DFT results

According to r2SCAN+rVV10, a monoclinic BiMnO₅(010) slab (space group C2/c, monoclinic) has a semilocal ionisation energy of 7.12 eV and a semilocal electron affinity of 6.31 eV.
At the r2SCAN+rVV10 level, RaTe (space group Fm-3m) shows a formation energy of -1.99 eV/atom.
According to HSE06 hybrid DFT, monoclinic Sc₂Zr₃N₆ (space group C2/m, monoclinic) has a calculated least direct gap of 2.06 eV.
According to r2SCAN meta-GGA, rhombohedral TaNi₄Be (space group R3m, rhombohedral) has a formation energy of -0.33 eV/atom.
According to r2SCAN+rVV10, orthorhombic Al₃AsS₃ (space group Pmn2₁, orthorhombic) has a calculated band gap of 2.02 eV.
At the r2SCAN+U+rVV10 level, orthorhombic Ti(OH)₄ (space group Fdd2, orthorhombic) shows a magnetic moment of 0.00 μB/atom.
According to r2SCAN meta-GGA, an orthorhombic OsIr₂(001) slab (space group Cmcm, orthorhombic) has an adsorption energy of N by r2SCAN of -0.63 eV, an adsorption energy of O by r2SCAN of 0.39 eV and an adsorption energy of N less that of O by r2SCAN of -1.02 eV.
According to r2SCAN meta-GGA, orthorhombic RbZr₂Ti₄Si₁₀AsTe (space group Imm2, orthorhombic) has a magnetic moment of 0.00 μB/atom.
According to r2SCAN+rVV10, cubic CsNbO₃ (space group Fd-3m, cubic) has a bulk modulus of 144 GPa.
At the r2SCAN meta-GGA level, hexagonal WNiP (space group P-62m, hexagonal) shows a magnetic moment of 0.00 μB/atom.
According to r2SCAN meta-GGA, AlTi36N40 (space group P4mm) has a density of 4.99 g/cm³, an energy above competing phases of 74 meV/atom, a cohesive energy of 6.54 eV/atom and a states at Fermi level of 0.36 per eV per atom.
According to r2SCAN meta-GGA, the (10-12) surface of HgZr4N3 (space group P63/mmc) has a work function of 3.05 eV.
According to HSE06+D3, triclinic AgRe₈Te₈Se₈Cl₃₁ (space group P1, triclinic) has a volume of 26.2 Å³/atom.
According to r2SCAN meta-GGA, orthorhombic Re₅CoN₂ (space group Pmm2, orthorhombic) has a magnetic moment of 0.00 μB/atom.
According to r2SCAN meta-GGA, tetragonal Mg₈AlSi₇As₁₆ (space group P-4, tetragonal) has a volume of 23.6 Å³/atom.
According to r2SCAN meta-GGA, rhombohedral Al₂SiO (space group R-3m, rhombohedral) has a calculated band gap of 0.00 eV.
In the lab, Mg4Ta2O9 (P-3c1) shows a volume of 10.82 Å³/atom (diffraction). At the r2SCAN meta-GGA level, corundum-type Mg₄Ta₂O₉ (space group P-3c1, trigonal) shows a volume of 10.7 Å³/atom.
At the r2SCAN meta-GGA level, orthorhombic La₂ScZrN₄ (space group Imma, orthorhombic) shows an elongation of the equilibrium shape of 1.02, a flatness of the equilibrium shape of 1.01, a mean surface energy of the equilibrium shape of 0.80 J/m², a formation energy of a 5 nm particle of -1.610 eV per atom and a sphericity of the equilibrium shape of 0.81.
At the r2SCAN+U level, Nd2NiO4 (space group P42/ncm) (remark: 4f moments left out) shows a magnetic moment of 0.00 μB/atom.
According to r2SCAN meta-GGA, monoclinic Ti₁₆O₃₁ (space group C2/m, monoclinic) has a calculated band gap of 0.00 eV.
At the r2SCAN meta-GGA level, an α-TeO₂(100) slab (space group P4₁2₁2, tetragonal) shows a surface energy of 0.46 J/m2.
According to r2SCAN+rVV10, tetragonal HgBeSe₂ (space group I-42d, tetragonal) has a density of 6.92 g/cm³, an energy above competing phases of 31 meV/atom and a cohesive energy of 3.08 eV/atom.
At the r2SCAN meta-GGA level, the (10-2) surface of MnFeSi2 (space group P21) shows a work function of 4.45 eV.
According to r2SCAN meta-GGA, a trigonal MgCd₈TeS₈(2-1-12) slab (space group P-31m, trigonal) has an ionization potential of 5.57 eV.
According to HSE06 hybrid DFT, tetragonal MoO(SO₄) (space group P4/n, tetragonal) has a calculated least direct gap of 1.83 eV and a calculated band gap with spin-orbit coupling of 1.78 eV.
At the r2SCAN meta-GGA level, orthorhombic Ti₂Co₂GeTe (space group Pmc2₁, orthorhombic) shows a density of 7.80 g/cm³, an energy above competing phases of 218 meV/atom, a cohesive energy of 4.57 eV/atom and a states at Fermi level of 0.25 per eV per atom.
At the the study of a defect (r2SCAN, against HSE06's band edges) level, interstitial H in PbMg11Te12 (space group P3m1) shows a defect's formation energy in mid-gap, under the growth that favours it of 1.23 eV.
Experiment gives Ba2ScSbO6 (Fm-3m) a band gap of 4.2 eV (powder, diffuse reflectance). At the HSE06 hybrid DFT level, double perovskite Ba₂ScSbO₆ shows a calculated band gap of 5.35 eV.
At the r2SCAN meta-GGA level, an orthorhombic CaTi₄O₆(130) slab (space group Cmcm, orthorhombic) shows a work function of 1.77 eV.
At the r2SCAN meta-GGA level, tetragonal Rb₂HfO₂F₂ (space group I4/mmm, tetragonal) shows a shear modulus of 31 GPa and a Young's modulus of 81 GPa.
According to r2SCAN+rVV10, a monoclinic MnSbS₂Br(312) slab (space group C2/m, monoclinic) has a surface energy of 0.43 J/m2.
At the r2SCAN meta-GGA level, a tetragonal Pt₂NiAl(212) slab (space group P4/mmm, tetragonal) shows a surface energy of 1.99 J/m2.